{"compound": "YPbO", "space_group": "#129", "system": "(001) face", "method": "DFT-r2SCAN", "remark": "on the Y side of (001), next to Y", "energy of the H2 dissociation transition state with the r2SCAN functional [eV]": -0.02, "r2SCAN energy of H2 fragments coadsorbed on neighboring sites [eV]": -1.52}
{"compound": "BeZn3S4", "space_group": "#121", "method": "r2SCAN+rVV10", "E_f [eV/atom]": -1.03}
{"compound": "BiLiSe2", "space_group": "#166", "method": "G0W0 with spin-orbit coupling", "calculated Eg [eV]": 0.99}
{"compound": "TeO2", "space_group": "#92", "system": "(100) face", "method": "r2SCAN+rVV10", "remark": "perhaps lowered by a distortion", "E_surf [J m-2]": 0.54}
{"compound": "BiBa2", "space_group": "#139", "system": "(112) face", "method": "r2SCAN+rVV10", "WF [eV]": 2.49}
{"compound": "Lu14Si14O47", "space_group": "#8", "method": "DFT-r2SCAN", "density [g/cm^3]": 6.19, "ΔE vs. competing phases [meV atom⁻¹]": 39, "atomisation energy per atom [eV/atom]": 6.83}
{"compound": "SnNiP2S6", "space_group": "#146", "method": "r2SCAN+rVV10", "largest site-resolved magnetic moment [Bohr magnetons]": 1.42, "net magnetization [T]": 0.00, "magnetic energy difference ΔE = E_other − EFM (lowest-energy other order) [meV per magnetic atom]": -13}
{"compound": "RhMgSi", "space_group": "#62", "method": "DFT-r2SCAN", "magnetization M [Bohr magnetons per atom]": 0.00}
{"compound": "CuBaO2", "space_group": "#63", "system": "(010) face", "method": "r2SCAN+U", "E_surf [J m-2]": 0.53}
{"compound": "ordered Ge0.5Si0.5Se2", "space_group": "#82", "method": "r2SCAN+rVV10", "density [g/cm^3]": 4.38, "ΔE vs. competing phases [meV atom⁻¹]": -2, "atomisation energy per atom [eV/atom]": 3.69}
{"compound": "WRbO3", "space_group": "#221", "system": "(210) face", "method": "DFT-r2SCAN", "E_surf [J m-2]": 0.99}
{"compound": "Zn14AgTlS16", "space_group": "#8", "system": "(21-2) face", "method": "DFT-r2SCAN", "E_surf [J m-2]": 0.52}
{"compound": "Zr2ThN4", "space_group": "#63", "method": "DFT-r2SCAN", "cell volume per atom [A^3/atom]": 13.6}
{"compound": "HgTa2C", "space_group": "#164", "method": "DFT-PBEsol", "shear modulus μ [GPa]": 88, "Young's modulus (Y) [GPa]": 230}
{"compound": "CaLiNaI4", "space_group": "#91", "method": "an estimate of Ce³⁺'s light (PBEsol ΔSCF and a learned potential's force constants, scaled to measurement)", "estimated Ce³⁺ 5d→4f emission energy [eV]": 3.08}
{"compound": "Sr16Ge3As2Te7", "space_group": "#1", "method": "r2SCAN+rVV10", "E_f [eV/atom]": -1.45}